First-principles data

When ordered AlTe₀.₅Se₀.₂₅S₀.₂₅ [P3m1, no. 156] (+1.6% biaxial strain parallel to (0001)) is calculated with GW (G₀W₀@PBEsol), the calculated band gap is 1.45 eV. In the lab, unstrained LaBi2O4Cl (P21/c) shows a band gap of 2.79 eV (powder, optical absorption edge). When LaBi₂O₄Cl [P4/mmm, no. 123] (+1.5% shear deformation between [110] and [001]) is calculated with PBE0@PBE, the calculated band gap is 2.93 eV. When unstrained BN (phase not stated) is measured, the band gap is 6.0 eV (indirect). We ran GW (G₀W₀@PBE) on w-boron nitride [P6₃mc, no. 186] (under uniaxial strain of +1.5% in the [0001] direction, other dimensions fixed) and found that its calculated band gap is 6.68 eV. Measurements on unstrained Ag5PS4Cl2 (Amm2) find an optical gap of 2.71 eV (at room temperature, by diffuse reflectance). When Ag₅PS₄Cl₂ [Amm2, no. 38] (ε_[001] = +3%, uniaxial) is calculated with DFT-PBEsol, the calculated band gap is 1.32 eV. When the lithium manganese niobium oxide LiMnNbO₄ [P4₃22, no. 95] is calculated with HSE03 (remark: not the ground state), the calculated band gap is 3.03 eV. As measured, Te (P3121) has a band gap of 0.33 eV (hexagonal). When trigonal Te [P3121] is calculated with DFT-HSE06, the calculated band gap is 0.62 eV. We ran DFT-PBEsol on HfSi2N4 [Imma] (on the lattice of GeSi2N4) and found that its calculated band gap is 0.33 eV. We ran DFT-PBEsol on HfGe₂SiO₈ [Cmmm, no. 65] (ε_[010] = +1.2%, uniaxial) and found that its calculated band gap is 2.26 eV. When the scandium indium nitride Sc₅InN₆ [Cmmm, no. 65] is calculated with HSEsol, the calculated band gap is 1.34 eV. When ZrSi₂O₆ [C222, no. 21] (+2.4% biaxial strain parallel to (001)) is calculated with HSE06@PBE, the calculated band gap is 6.74 eV. We ran HSE06@PBE on Al₃AsSb₂ [P3m1, no. 156] and found that its calculated band gap is 0.75 eV. We ran HSE06@PBE on cubic perovskite rubidium zinc fluoride [Pm-3m, no. 221] (+2.25% shear deformation between [110] and [001]) and found that its calculated band gap is 6.30 eV. When unstrained ZnS (4H, P63mc) is measured, the band gap is 3.85 eV. When 4H-zinc sulfide ((0001) plane strained biaxially by -2.25%, remaining dimensions unchanged) is calculated with DFT-PBE, the calculated band gap is 2.18 eV. We ran WC on ordered Mg₀.₅Cd₀.₅S₀.₅Te₀.₅ [P3m1, no. 156] ((0001) plane strained biaxially by +3%, remaining dimensions unchanged) and found that its calculated band gap is 0.49 eV. We ran DFT-HSE06 on a nanosheet of MoSSe and found that its calculated band gap is 2.04 eV. We ran DFT-PBE on Ir2Pd2GeSi [P3m1] (+0.5% biaxial strain in the (10-10) plane) and found that its calculated band gap is 0.00 eV. When the lithium thallium bismuth selenide LiTl₂Bi₃Se₆ [C2/m, no. 12] (-0.75% biaxial strain parallel to (010)) is calculated with RPBE, the calculated band gap is 0.49 eV. When ZrSiC₂ [P3m1, no. 156] is calculated with DFT-PBE, the calculated band gap is 0.80 eV. We ran WC on Ta3NbC2 [P2/m] and found that its calculated band gap is 0.00 eV. When ordered Mg₀.₅Zn₀.₅Se [P3m1, no. 156] (-1.6% biaxial strain parallel to (0001)) is calculated with MS2, the calculated band gap is 2.17 eV. When cubic lead titanate is calculated with PBE0, the calculated band gap is 3.44 eV. Experiment gives unstrained SnS2 (2H, P-3m1) a band gap of 2.2 eV (indirect). When 2H-tin disulfide [P-3m1, no. 164] (ε_[1-100] = +2%, uniaxial) is calculated with DFT (LDA), the calculated band gap is 0.89 eV. Experimentally, unstrained ScNbO4 (monoclinic wolframite-type, P2/c) has a band gap of 4.8 eV (powder, UV-vis diffuse reflectance). When monoclinic wolframite scandium niobate (using the YNbO₄ cell parameters) is calculated with DFT-r2SCAN, the calculated band gap is 3.58 eV. When the indium gallium aluminum phosphide In₃GaAl₂P₆ [P3m1, no. 156] is calculated with DFT-PBEsol, the calculated band gap is 0.80 eV.